{"formula": "scheelite erbium orthovanadate", "case": "C at an interstitial site (C_i)", "xc": "the study of a defect (r2SCAN, against HSE06's band edges)", "ΔHf of the defect at EF = E_VBM + Eg/2 in its most favorable growth limit [eV]": 1.98, "interstitial formation energy at mid-gap (elemental reference) [eV]": 1.98}
{"formula": "RuSb16Si16Te47", "sg": "P1", "case": "(001) surface", "xc": "r2SCAN+rVV10", "surface formation energy [J/m^2]": 0.16}
{"formula": "NiSb2O4", "sg": "P42/mbc", "xc": "r2SCAN+U+rVV10", "volume [Å³ per atom]": 14.8, "measured": "volume = 14.79 Å³/atom (diffraction)"}
{"formula": "ordered Mg0.75Cd0.25Se", "sg": "P-43m", "xc": "an optimally tuned hybrid (PBE-based)", "tuned short-range Fock exchange fraction α [%]": 39.4, "spread of the WF selected for tuning [Å²]": 2.63}
{"formula": "Ge3N4", "sg": "P31c", "case": "In on Ge's site", "xc": "r2SCAN, against HSE06's band edges", "acceptor ionization energy [eV]": 0.86, "ionisation energy of the defect's deepest level with respect to the closer band edge [eV]": 0.86, "defect-related photoluminescence (PL) peak energy [eV]": 2.21, "classical energy barrier to non-radiative capture at the defect [eV]": 1.66}
{"formula": "La4PdCu3", "sg": "Pmm2", "xc": "r2SCAN", "modulus of elasticity in shear [GPa]": 10, "modulus of elasticity [GPa]": 27}
{"formula": "Ba2GeP2", "sg": "P21/c", "xc": "r2SCAN", "bulk modulus B [GPa]": 39}
{"formula": "ScZrN2", "sg": "P4/mmm", "xc": "r2SCAN+rVV10", "formation enthalpy [eV atom⁻¹]": -2.19}